Compound	Space group	System	experiment	Theory	Result
L12 TaRh₃	-	manganese incorporated on the rhodium sublattice (MnRh), 1 out of 24	-	r²SCAN	density of states within about 0.4 eV of the Fermi level 0.551 states/eV per atom; spin polarisation near the Fermi level 5.72 %; net spin moment of the cell 3.133 μB; largest spin moment on one atom 3.676 μB
Ba2TiRuO6	Fm-3m	-	-	PBEsol+SOC	density of states within about 0.4 eV of the Fermi level 0.313 states/eV per atom; largest spin moment on one atom 1.300 μB; largest orbital moment on one atom, in size 0.020 μB
Mg₆InGa₅	#12	-	-	TM	density of states within about 0.4 eV of the Fermi level 0.353 states/eV per atom
InSbSe₄	#10	bromine incorporated on the selenium sublattice (BrSe) (next to 2 In, 1 Sb and 1 Se), 1 out of 16	-	LDA	density of states within about 0.4 eV of the Fermi level 0.475 states/eV per atom
Gd2BiO2	I4/mmm	F substituting for O, 25% F	-	TASK	density of states within about 0.4 eV of the Fermi level 0.171 states/eV per atom; spin polarisation near the Fermi level -2.89 %; net spin moment of the cell 28 μB; largest spin moment on one atom 6.754 μB
Hf₂Zr₂TiN₅	#107	neutral hafnium monovacancy (VHf) (site 1 of 2), 50-atom supercell	-	HSE03	density of states within about 0.4 eV of the Fermi level 0.288 states/eV per atom
Co₂FeSi	#225	-	ordered moment 2.6 μB (L2_1 full Heusler, for Fe, 300 K, XMCD at L2)	r²SCAN+rVV10	density of states within about 0.4 eV of the Fermi level 0.308 states/eV per atom; spin polarisation near the Fermi level -7.72 %; largest spin moment on one atom 3.126 μB
Ca2AgZn4Ge3	P-4m2	neutral Ag-on-Zn antisite (site 3 of 3), 30-atom cell	-	PBEsol	density of states within about 0.4 eV of the Fermi level 0.278 states/eV per atom
PtRh₂S₄	#141	antimony incorporated on the sulfur sublattice (SbS), 1 out of 16	-	LDA	density of states within about 0.4 eV of the Fermi level 0.506 states/eV per atom
NiAgCu₂In₂	#156	palladium incorporated on the silver sublattice (PdAg), 1 out of 6	-	r²SCAN+SOC	density of states within about 0.4 eV of the Fermi level 0.345 states/eV per atom
α-Sn	-	bromine at a substitutional site (BrSn), 1 out of 32	-	r²SCAN+SOC	density of states within about 0.4 eV of the Fermi level 0.146 states/eV per atom
TaNb2MoSe8	Pmm2	neutral Mo-on-Se antisite (site 4 of 4), 24-atom cell	-	r²SCAN+rVV10	density of states within about 0.4 eV of the Fermi level 0.449 states/eV per atom